Compound & Symmetry & Case & Method & Volume [Å³/atom] & experiment \\
\hline
Al2CuO4 spinel & - & - & PBEsol & 9.4 & volume = 9.40 Å³/atom (diffraction) \\
PtAg & P63/mmc & - & SG4 & 15.6 & - \\
NbBa2LiO6 & Fm-3m & - & MACE-MPA-0 (machine-learned potential) & 14.3 & - \\
Ag4Nb & I4/m & - & vdW-DF2 & 19.6 & - \\
ordered In0.2Al0.8P0.4Sb0.6 & R3m & at p = 4 GPa & HSE06 & 25.2 & - \\
Au2Rb3I & Immm & - & PBEsol & 43.4 & - \\
B2NP & I-42d & biaxially strained by -1.2% in the (001) plane & GFN1-xTB (tight binding) & 8.5 & - \\
3R-MoTe2 & R3m & at 1.5 GPa & r²SCAN+rVV10 & 24.9 & MoTe2 (P63/mmc) at ambient pressure: volume = 24.96 Å³/atom (diffraction) \\
CsBr2 & C2/m & - & r2SCAN & 47.0 & - \\
ZrHf2C2 & R-3m & - & PET-OMAD-S (machine-learned potential) & 14.9 & - \\
AuPtBa2 & Amm2 & at p = 1.5 GPa & optB88-vdW & 30.3 & - \\
Al2B6N5P3 & P3m1 & biaxially strained by -4.5% in the (0001) plane & PET-OMAD-S (machine-learned potential) & 8.6 & - \\
ZnPd2V & P4/mmm & - & HSE06 & 13.9 & - \\
NiTiGe & Pnma & biaxially strained by +1.5% in the (001) plane & r²SCAN+rVV10 & 13.9 & - \\
α-SnS & Pnma & biaxially strained by +3% in the (001) plane & SCAN+rVV10 & 25.0 & unstrained SnS (Pnma): volume = 24.19 Å³/atom (diffraction) \\
Zn2NiCoZr2Sc2 & I4mm & at p = 8 GPa & r²SCAN+SOC & 16.0 & - \\
CdMg2O3 & Immm & - & MACE-MPA-0 (machine-learned potential) & 12.6 & - \\
Al3Ga4N3Sb4 & R3m & - & r2SCAN & 20.4 & - \\
rock-salt HgS & Fm-3m & - & r2SCAN & 21.0 & HgS (F-43m): volume = 25.05 Å³/atom (diffraction) \\
InAl3N3As & R3m & - & SCAN+rVV10 & 14.2 & - \\
W3Ti2Ta & P4/mmm & - & HSE06 & 16.2 & - \\
RhTeS2 & C2/m & - & N12 & 20.5 & - \\
ZrPbO3 & P21/m & at p = 4 GPa & BLYP & 14.5 & ZrPbO3 (Pbam) at ambient pressure: volume = 14.25 Å³/atom (300 K, diffraction) \\
β-PbO2 & P42/mnm & -1.2% biaxial strain in the (100) plane & LDA & 13.7 & unstrained PbO2 (P42/mnm): volume = 13.88 Å³/atom (diffraction) \\